Calculated properties

MgZn2O3 (P3m1), P3m1 order with 17% unlike pairs by r2SCAN meta-GGA → volume 12 Å^3/atom
BaSrTiSnO6 (F-43m), -4.5% biaxial strain in the (001) plane by PET-MAD-S 1.6 (machine-learned potential) → volume 12 Å^3/atom
Ni4ZnO5 (Immm), +2% biaxial strain in the (001) plane by rigid-ion Morse (force field) → volume 9 Å^3/atom
cubic antiperovskite Na3OCl, -1% biaxial strain in the (001) plane by MACE-MPA-0+D3(BJ) (machine-learned potential) → volume 18 Å^3/atom; vs observed: unstrained Na3OCl (Pm-3m): volume = 18.18 Å³/atom (diffraction)
zincblende BP (F-43m), +2.25% biaxial strain in the (001) plane by GFN1-xTB (tight binding) → volume 12 Å^3/atom; vs observed: unstrained BP (F-43m): volume = 11.68 Å³/atom (diffraction)
Sr2ZrSnO6 (I4/m), +2.25% biaxial strain in the (001) plane by DFT (PBEsol) → volume 14 Å^3/atom
MoTaW2N4 (P2/m), at 2.5 GPa by SevenNet-l3i5 (machine-learned potential) → volume 10 Å^3/atom
NaNO2 (Imm2), -2.4% biaxial strain in the (100) plane by PET-OMat-S (machine-learned potential) → volume 14 Å^3/atom; vs observed: unstrained NaNO2 (Imm2): volume = 13.00 Å³/atom (30 K, diffraction)
Ge2PdNiSi4 (Pm) by DFT (PBE) → volume 17 Å^3/atom
Fe2Co (Fmmm) by MEAM (force field) → volume 12 Å^3/atom
HfSnO4 (P21/m), -0.5% biaxial strain in the (010) plane by PET-OMat-S (machine-learned potential) → volume 12 Å^3/atom
B2NSb (R3m) by DFT (PBE) → volume 12 Å^3/atom
Y2SrTiO6 (R32), at 8 GPa by DFT (PBEsol) → volume 14 Å^3/atom
TaNbCN (P-6) by PW91 → volume 12 Å^3/atom
SiSn (Pmma) by PET-MAD-S 1.6 (machine-learned potential) → volume 27 Å^3/atom
SrNi2Ge2 (I4/mmm), at 6 GPa by SevenNet-0 (machine-learned potential) → volume 17 Å^3/atom
BaAl2SnO6 (R32) by MACE-MPA-0 (machine-learned potential) → volume 12 Å^3/atom
Al4PSb3 (P-4m2) by SevenNet-0+D3(BJ) (machine-learned potential) → volume 26 Å^3/atom
Sn2GeSi (C2/m), +1.5% biaxial strain in the (100) plane by DFT-LDA → volume 27 Å^3/atom
H4CoO2Cl2 (Immm) by PET-OMat-S (machine-learned potential) (remark: doubtful: the cell's symmetry or starting geometry may have kept it from a lower structure) → volume 14 Å^3/atom; vs observed: H4CoO2Cl2 (C2/m): volume = 12.24 Å³/atom (298 K, diffraction)
Sr2BiTaO6 (R-3), +1% biaxial strain in the (0001) plane by PET-OMAD-S+D3(BJ) (machine-learned potential) → volume 15 Å^3/atom
V4CN3 (P3m1), at 3 GPa by SevenNet-l3i5 (machine-learned potential) → volume 11 Å^3/atom
ZnMn2O4 (I41/a) by r2SCAN meta-GGA (remark: not the ground state) → volume 11 Å^3/atom; vs observed: ZnMn2O4 (I41/amd): volume = 10.80 Å³/atom (diffraction)
GeSiCSn (R3m), -1% biaxial strain in the (0001) plane by PET-OMat-S (machine-learned potential) → volume 19 Å^3/atom